{"formula": "Ca3Au8Sb", "sg": "R3m", "xc": "r2SCAN", "number of 5d electrons per gold atom in filled states": 9.8, "centroid of the occupied Au 5d PDOS (EF = 0) [eV]": -4.73, "number of 5s electrons per antimony atom in filled states": 1.9, "centroid of the occupied Sb 5s PDOS (EF = 0) [eV]": -9.00, "number of 5p electrons per antimony atom in filled states": 4.1, "centroid of the occupied Sb 5p PDOS (EF = 0) [eV]": -2.58}
{"formula": "Ru4NiV3", "sg": "I4/mmm, tetragonal", "xc": "r2SCAN", "bulk elastic modulus [GPa]": 264}
{"formula": "Cu2Bi2CaO4Te2", "sg": "I4/mmm, tetragonal", "xc": "HSE06", "bandgap calculated with spin–orbit coupling (SOC) [eV]": 0.00}
{"formula": "Rb2KUCl6", "sg": "C2/m", "xc": "r2SCAN+U", "energy above the hull (EAH) [meV per atom]": 30, "theoretical density [g cm⁻³]": 3.12}
{"formula": "Pt4CuZn3", "sg": "I4/mmm", "xc": "r2SCAN", "stiffness coefficient c11 [GPa]": 279, "stiffness coefficient c12 [GPa]": 161, "stiffness coefficient c13 [GPa]": 179, "stiffness coefficient c33 [GPa]": 219, "stiffness coefficient c44 [GPa]": 90.2, "stiffness coefficient c66 [GPa]": 103}
{"formula": "Zn2CuSr8", "sg": "P-1, triclinic", "xc": "r2SCAN", "mean atomic volume [Å^3/atom]": 44}
{"formula": "HfLiRbSe3", "sg": "Cmcm, orthorhombic", "xc": "r2SCAN+rVV10 shifted to the HSE06 gap", "computed absorption onset relative to the band gap [eV]": 0.09, "direct absorption onset at α = 10 μm⁻¹ [eV]": 2.64, "direct-transition absorption coefficient α(589 nm) [per μm]": 4.8, "ideal PCE at 0.5 μm absorber thickness (direct transitions only) [%]": 22.1}
{"formula": "MnF2", "sg": "P4_2/nmc, tetragonal", "xc": "r2SCAN+U shifted to the HSE06 gap", "RI (long-wavelength limit)": 1.54, "electronic dielectric constant": 2.38, "real refractive index (589 nm)": 1.55, "Δn (long-wavelength limit)": 0.006, "double refraction for 589 nm light": 0.006, "V-number": 73, "expt.": "MnF2 (P42/mnm): size of the birefringence 0.029 (at 632 nm); MnF2 (rutile, P42/mnm): refractive index 1.476 (single crystal), electronic permittivity 2.25 (single crystal, along c, infrared reflectivity)"}
{"formula": "CoCs3Cl5", "sg": "I4/mcm, tetragonal", "xc": "HSE06", "computed bandgap [eV]": 4.6}
{"formula": "KVO2(IO3)2·H2O", "sg": "P2_12_12_1, orthorhombic", "xc": "r2SCAN", "principal component of the electric field gradient at the potassium site [×10²¹ V/m²]": 1.08, "ηQ(K)": 0.90, "abs(CQ) for K [MHz]": 1.58, "max. NQR freq. (K) [MHz]": 0.890, "principal component of the electric field gradient at the vanadium site [×10²¹ V/m²]": -6.80, "ηQ(V)": 0.73}
{"formula": "Au2MgY", "sg": "P4/mmm, tetragonal", "xc": "r2SCAN", "ρλ along the worst axis [×10⁻¹⁶ Ω m²]": 11.4}
{"formula": "Y4AsTeSe2", "sg": "P2/m, monoclinic", "xc": "r2SCAN+rVV10", "mean atomic volume [Å^3/atom]": 25}